First-principles data

## Mg2ZnO3 (space group P-3m1, #164), +1% uniaxial strain along [0001]
HSE06@PBE results
calculated band gap: 4.60 eV

## KLiBi2O6 (space group R3, #146)
PBEsol results
average electron effective mass: 0.98 m₀

## Sr2RuTiO6 (space group P4/mmm, #123), +1.6% biaxial strain in the (001) plane, other dimensions held
PBE results
remark: doubtful
largest on-site spin moment: 0.501 μ_B

## calcium metagermanate (CaGeO3) (space group Pnma, #62), on the lattice of CaHfO3
LDA results
average electron effective mass: 0.62 m₀

## TiMo (space group Cmmm)
optB88-vdW results
compression modulus: 182 GPa

## Li2BrCl (space group P4/mmm, #123)
r2SCAN results
lattice constant a: 3.740 Å
c: 5.271 Å
density: 2.910 g cm⁻³
nearest-neighbor distance averaged over all atoms: 2.635 Å

## HfZrS3Se (space group P3m1, #156), +2.4% biaxial strain in the (0001) plane
LDA results
calculated smallest direct gap: 1.174 eV

## stishovite (silicon(IV) oxide), at 4 GPa
HSE06@PBE results
calculated smallest direct gap: 7.744 eV
experiment: SiO2 (P42/mnm) at ambient pressure: optical gap 8.75 eV (single crystal, 290 K, optical absorption threshold)

## ReW3Se4Te4 (space group P3m1, #156)
rVV10 results
E_f: -0.10 eV/atom

## As2Se3, sheet
HSE06@PBE results
calculated smallest direct gap: 2.394 eV

## La2Ag2Hf3O10 (space group I4/mmm, #139)
LDA results
density: 8.586 g cm⁻³
nearest-neighbor distance averaged over all atoms: 2.070 Å
lattice constant a: 3.960 Å
c: 29.32 Å
mean distance between the Hf site and its first-shell neighbors: 2.014 Å

## PbSi3C3Sn (space group P3m1), -0.8% biaxial strain in the (0001) plane
r²SCAN+rVV10 results
lattice constant a: 3.096 Å
c: 14.32 Å
density: 6.234 g cm⁻³
nearest-neighbor distance averaged over all atoms: 2.043 Å
minimum first-shell coordination distance d_min of C: 1.882 Å
maximum distance from C to its first-shell neighbors: 1.908 Å

## YScAlN3 (space group Amm2, #38)
PBE0 results
calculated band gap: 2.23 eV

## SrCdF4 (space group P4/nmm, #129)
PBEsol results
compression modulus: 90 GPa

## BaSrZrSnO6 (space group P4_2/mmc, #131)
PBEsol results
remark: doubtful
directional harmonic mean hole mass ⟨1/m_h*⟩⁻¹: 1.188 m₀

## InGaSe2, two-dimensional crystal
PBEsol results
lattice constant a: 3.862 Å
nearest-neighbor distance averaged over all atoms: 2.554 Å
thickness between the outermost atoms: 5.095 Å

## PdSi (space group Pm-3m)
LDA results
DOS within ~0.2 eV of E_F: 0.327 states/eV per atom
average v_F: 9.216 10⁵ m/s
ΔE (vs. P213 phase): 107.9 meV/atom

## Ge5Si3 (space group P3m1, #156), -1.6% uniaxial strain along [11-20]
Tersoff (force field) results
remark: without LO-TO splitting
top zone-centre optical mode: 508 cm^-1

## magnesium tin nitride (MgSnN2) (space group P3m1, #156)
PBE results
lattice constant a: 3.447 Å
c: 5.593 Å
density: 4.935 g cm⁻³
nearest-neighbor distance averaged over all atoms: 2.061 Å

## trigonal tellurium (space group P3_221, #154)
LDA results
remark: doubtful: the gap is so narrow that the bands may be crossed or inverted
calculated smallest direct gap: 0.126 eV
experiment: band gap 0.34 eV (300 K)

## Ga2SeS (space group P-3m1, #164), P-3m1 order with 0% unlike pairs
PBE+D3(BJ) results
density: 4.489 g cm⁻³
nearest-neighbor distance averaged over all atoms: 2.418 Å

## GaAlP2 (space group R3m, #160), at 3 GPa
GFN1-xTB (tight binding) results
average volume per atom: 21.0 Å3/atom

## ScIn3O6 (space group R3, #146)
SevenNet-0+D3(BJ) (machine-learned potential) results
remark: without LO-TO splitting
top zone-centre optical mode: 583 cm^-1

## Ga3AlAs2Bi2 (space group Cm, #8)
r2SCAN results
remark: doubtful: it includes the strain energy of another functional's geometry
E_f: -0.19 eV/atom